| formula | symmetry | measured | method | remark | result |
|---|---|---|---|---|---|
| tetragonal chromium thiobromide (CrSBr) | P42/mmc | CrSBr (orthorhombic FeOCl-type, Pmmn): ordered moment 3.09 μB (for Cr, 1.8 K, neutron powder diffraction); CrSBr (orthorhombic layered van der Waals, Pmmn): saturation moment per atom 0.9167 μB (single crystal, in a saturating field, magnetization) | PBE | - | largest atomic moment 2.71 μB; magnetisation 0.00 T; lead of parallel spins over the best other order -1 meV per magnetic atom |
| monoclinic Cr2SbO6 | P21 | - | r2SCAN+U | - | largest atomic moment 2.17 μB; magnetisation 0.63 T; size of the spin polarisation at Fermi level 100 %; lead of parallel spins over the best other order 4 meV per magnetic atom |
| monoclinic ferric antimonate (FeSbO4) | P21/c | - | r2SCAN+U | - | largest atomic moment 4.03 μB; magnetisation 0.00 T; lead of parallel spins over the best other order -80 meV per magnetic atom |
| spinel LiTi2O4 | - | - | r2SCAN | - | largest atomic moment 0.20 μB; magnetisation 0.09 T; size of the spin polarisation at Fermi level 23 %; lead of parallel spins over the best other order 4 meV per magnetic atom |
| trigonal NaLiMnS2 | P3m1 | - | r2SCAN | - | largest atomic moment 4.12 μB; magnetisation 0.00 T; lead of parallel spins over the best other order -95 meV per magnetic atom |
| Cm3NiPd2 | Cmcm | - | r2SCAN | - | largest atomic moment 6.86 μB; magnetisation 0.00 T; size of the spin polarisation at Fermi level 0.0 %; lead of parallel spins over the best other order -21 meV per magnetic atom |
| CsKFe2S4 | P-1 | - | r2SCAN | - | largest atomic moment 3.27 μB; magnetisation 0.00 T; lead of parallel spins over the best other order -585 meV per magnetic atom |
| Eu4Bi2O | I4/mmm | - | r2SCAN+rVV10 | the magnetic order is undecided | largest atomic moment 6.82 μB; magnetisation 1.61 T; size of the spin polarisation at Fermi level 100 %; lead of parallel spins over the best other order 3 meV per magnetic atom |
| cubic lead nickel tungstate (Pb2NiWO6) | Fm-3m | - | r2SCAN+U | - | largest atomic moment 1.72 μB; magnetisation 0.00 T; lead of parallel spins over the best other order -13 meV per magnetic atom |
| monoclinic MnThNb2O8 | C2 | - | r2SCAN+U | - | largest atomic moment 4.39 μB; magnetisation 0.00 T; lead of parallel spins over the best other order -1 meV per magnetic atom |
| Na3TiF6 | P21/c | - | r2SCAN+U | the magnetic order is undecided | largest atomic moment 0.72 μB; magnetisation 0.09 T; lead of parallel spins over the best other order 0.0 meV per magnetic atom |
| hexagonal copper(I) chromite (CuCrO2) | P63/mmc | CuCrO2 (R-3m): ordered moment 2.8 μB (for Cr, give or take 0.2, the largest moment of an elliptical helix, at 5 K, by neutron diffraction, on a single crystal) | r2SCAN | - | largest atomic moment 2.41 μB; magnetisation 0.00 T; lead of parallel spins over the best other order -17 meV per magnetic atom |
| Y2CoMnO6 | P21/c | - | r2SCAN+U+rVV10 | - | largest atomic moment 2.72 μB; magnetisation 0.64 T; lead of parallel spins over the best other order 9 meV per magnetic atom |
| rhombohedral KEuO2 | R-3m | - | HSE06 | - | largest atomic moment 5.92 μB; magnetisation 1.04 T; lead of parallel spins over the best other order 0.0 meV per magnetic atom |
| rhombohedral CdNiO2 | R-3m | - | r2SCAN+U | - | largest atomic moment 1.70 μB; magnetisation 0.00 T; lead of parallel spins over the best other order -5 meV per magnetic atom |
| cubic NaReF6 | Fm-3m | - | r2SCAN | - | largest atomic moment 0.91 μB; magnetisation 0.00 T; lead of parallel spins over the best other order -1 meV per magnetic atom |
| CrTiF6 | P-1 | - | r2SCAN+U | - | largest atomic moment 2.43 μB; magnetisation 0.00 T; lead of parallel spins over the best other order -2 meV per magnetic atom |
| orthorhombic Sr2MnTcO5 | Ima2 | - | r2SCAN+U | - | largest atomic moment 3.92 μB; magnetisation 0.00 T |
| orthorhombic Cs4FeO2I2 | Immm | - | r2SCAN+rVV10 | - | largest atomic moment 2.80 μB; magnetisation 0.00 T; lead of parallel spins over the best other order -339 meV per magnetic atom |
| trigonal K2Mn3V2O9 | P-3m1 | - | r2SCAN+U | the magnetic order is undecided | largest atomic moment 3.99 μB; magnetisation 0.25 T |
| Fe2NBr | Pna21 | - | r2SCAN+rVV10 | - | largest atomic moment 2.94 μB; magnetisation 0.00 T; lead of parallel spins over the best other order -330 meV per magnetic atom |
| orthorhombic ZrCo2NiB2 | Cmmm | - | r2SCAN | the magnetic order is undecided | largest atomic moment 0.11 μB; magnetisation 0.06 T; size of the spin polarisation at Fermi level 17 %; lead of parallel spins over the best other order 1 meV per magnetic atom |
| rhombohedral Sc2Co3Al | R32 | - | r2SCAN | - | largest atomic moment 1.68 μB; magnetisation 0.45 T; size of the spin polarisation at Fermi level 13 %; lead of parallel spins over the best other order 50 meV per magnetic atom |
| orthorhombic CeCrB4 | Cmmm | - | r2SCAN | - | largest atomic moment 1.60 μB; magnetisation 0.00 T; size of the spin polarisation at Fermi level 0.0 %; lead of parallel spins over the best other order -17 meV per magnetic atom |
| tetragonal TiTaSi | P4/nmm | - | r2SCAN | - | largest atomic moment 0.36 μB; magnetisation 0.00 T; size of the spin polarisation at Fermi level 0.0 %; lead of parallel spins over the best other order -10 meV per magnetic atom |
| TaCo2RhH | P4/mmm | - | r2SCAN | - | largest atomic moment 0.69 μB; magnetisation 0.21 T; size of the spin polarisation at Fermi level 86 %; lead of parallel spins over the best other order 52 meV per magnetic atom |
| monoclinic gadolinium orthoborate (GdBO3) | P21/c | GdBO3 (C2/c): saturation moment per atom 1.32 μB (powder, 2 K, magnetisation saturated in 9 T) | r2SCAN | - | largest atomic moment 6.87 μB; magnetisation 0.00 T; lead of parallel spins over the best other order -1 meV per magnetic atom |
| Fe2In2Cr7S16 | Pm | - | r2SCAN | - | largest atomic moment 3.60 μB; magnetisation 0.27 T; lead of parallel spins over the best other order -60 meV per magnetic atom |
| monoclinic Rb2NbBr4F2 | C2/m | - | r2SCAN+rVV10 | - | largest atomic moment 0.41 μB; magnetisation 0.00 T; lead of parallel spins over the best other order -5 meV per magnetic atom |
| orthorhombic K4CuO2I2 | Ibam | - | r2SCAN+rVV10 | - | largest atomic moment 0.59 μB; magnetisation 0.00 T; lead of parallel spins over the best other order -8 meV per magnetic atom |
| orthorhombic Sc7ZrTi | Ama2 | - | r2SCAN | the magnetic order is undecided | largest atomic moment 0.69 μB; magnetisation 0.15 T; size of the spin polarisation at Fermi level 9 %; lead of parallel spins over the best other order -10 meV per magnetic atom |
| CsTiF4 | Imma | - | r2SCAN | - | largest atomic moment 0.68 μB; magnetisation 0.00 T; lead of parallel spins over the best other order -15 meV per magnetic atom |